Calculated properties

ε-InSe (P-6m2), -1.2% biaxial strain in the (0001) plane; rev-vdW-DF2 (remark: doubtful: two programs disagree under rev-vdW-DF2); κ_L,c(300 K): 1.380 W m-1 K-1 [experiment: unstrained InSe (γ, R3m): thermal conductivity 0.76 W/(m K) (along c)]
ordered Mg₀.₅Hg₀.₅S (No. 122); r2SCAN meta-GGA (remark: doubtful); κ_L,c(300 K): 1.318 W m-1 K-1
Mg3Cd5S8 (R3m); r2SCAN meta-GGA (remark: doubtful); κ_L,c(300 K): 6.672 W m-1 K-1
AlTe (R-3m), started as C2/m; rev-vdW-DF2 (remark: doubtful: two programs disagree under rev-vdW-DF2); κ_L,c(300 K): 1.557 W m-1 K-1
AlB₂N₂P (No. 119); r2SCAN meta-GGA (remark: doubtful: two programs disagree under PBEsol); κ_L,c(300 K): 26.46 W m-1 K-1
ScZn₃GaO₆ (No. 160); r2SCAN meta-GGA (remark: doubtful); κ_L,c(300 K): 9.248 W m-1 K-1
In₂GaAlO₆ (No. 187); r2SCAN meta-GGA (remark: doubtful: two programs disagree under PBEsol); κ_L,c(300 K): 20.05 W m-1 K-1
MgGa₂SnO₆ (No. 164); r2SCAN+D3(BJ) (remark: doubtful: two programs disagree under rVV10); κ_L,c(300 K): 3.483 W m-1 K-1
chalcopyrite CuInSe₂ (No. 122); DFT (PBEsol) (remark: doubtful); κ_L,c(300 K): 7.593 W m-1 K-1 [experiment: thermal conductivity 3.7 W/(m K) (chalcopyrite, 300 K)]
Mg₃Cd₂ZnS₆ (No. 156); DFT (PBEsol) (remark: doubtful); κ_L,c(300 K): 3.847 W m-1 K-1
CdHg₂ZnS₄ (No. 156); DFT (PBEsol) (remark: doubtful); κ_L,c(300 K): 1.218 W m-1 K-1
YTlSTe (No. 160); r2SCAN meta-GGA (remark: doubtful: two programs disagree under PBEsol); κ_L,c(300 K): 0.770 W m-1 K-1
InSiCN (P3m1); r2SCAN meta-GGA (remark: doubtful); κ_L,c(300 K): 93.89 W m-1 K-1
In₄PAs₂Sb (No. 111); DFT (PBEsol) (remark: doubtful: two programs disagree under PBEsol); κ_L,c(300 K): 14.51 W m-1 K-1
2H-SnS₂ (No. 164), at p = 3 GPa; r2SCAN+D3(BJ) (remark: doubtful: two programs disagree under rev-vdW-DF2); κ_L,c(300 K): 4.917 W m-1 K-1 [experiment: SnS2 (P-3m1): thermal conductivity 3.45 W/(m K) (nanostructure, 16 nm, in the basal plane, 295 K, microfabricated thermoelectric measurement platform)]
ordered Mg₀.₂Zn₀.₈S (No. 160); r2SCAN meta-GGA (remark: doubtful); κ_L,c(300 K): 13.63 W m-1 K-1
Zn5Se2Te3 (R3m); r2SCAN meta-GGA (remark: doubtful); κ_L,c(300 K): 7.285 W m-1 K-1
Mg₂CdO₃ (No. 164); DFT (PBEsol) (remark: doubtful); κ_L,c(300 K): 7.004 W m-1 K-1
BeCd₂STe₂ (No. 186); DFT (PBEsol) (remark: doubtful: two programs disagree under PBEsol); κ_L,c(300 K): 1.438 W m-1 K-1
ZrCuSiAs-type LaZnAsO (No. 129); DFT (PBEsol) (remark: doubtful: two programs disagree under PBEsol); κ_L,c(300 K): 3.335 W m-1 K-1
In₃Al₂P₄Sb (No. 160); r2SCAN meta-GGA (remark: doubtful); κ_L,c(300 K): 22.69 W m-1 K-1
BaMg₂As₂ (No. 139); r2SCAN meta-GGA (remark: doubtful); κ_L,c(300 K): 1.601 W m-1 K-1
Ge5SnN8 (R-3m); r2SCAN meta-GGA (remark: doubtful); κ_L,c(300 K): 33.62 W m-1 K-1
ZnInAlS₄ (No. 82); r2SCAN meta-GGA (remark: doubtful); κ_L,c(300 K): 10.87 W m-1 K-1
MgAl₂S₄ (No. 166); rev-vdW-DF2 (remark: doubtful: two programs disagree under rev-vdW-DF2); κ_L,c(300 K): 2.051 W m-1 K-1
1T-SnSe₂ (No. 164), at p = 4 GPa; r2SCAN+D3(BJ) (remark: doubtful); κ_L,c(300 K): 3.319 W m-1 K-1 [experiment: SnSe2 (P-3m1) at ambient pressure: thermal conductivity 0.9 W/(m K) (single crystal, along c, 300 K, laser flash)]
MgCN₂ (No. 166), uniaxially strained by +3% along [0001]; DFT (PBEsol) (remark: doubtful); κ_L,c(300 K): 28.89 W m-1 K-1
ordered Al₀.₅Sc₀.₅N (No. 115); DFT (PBEsol) (remark: doubtful); κ_L,c(300 K): 57.08 W m-1 K-1
BeCdSSe (No. 160); r2SCAN meta-GGA (remark: doubtful: two programs disagree under PBEsol); κ_L,c(300 K): 4.760 W m-1 K-1
AlBN2 (P-4m2); DFT (PBEsol) (remark: doubtful: two programs disagree under PBEsol); κ_L,c(300 K): 105.7 W m-1 K-1
CaZnAsF (P4/nmm); r2SCAN meta-GGA (remark: doubtful: two programs disagree under PBEsol); κ_L,c(300 K): 2.478 W m-1 K-1
AlB2As3 (I-4m2); r2SCAN meta-GGA (remark: doubtful: two programs disagree under PBEsol); κ_L,c(300 K): 66.12 W m-1 K-1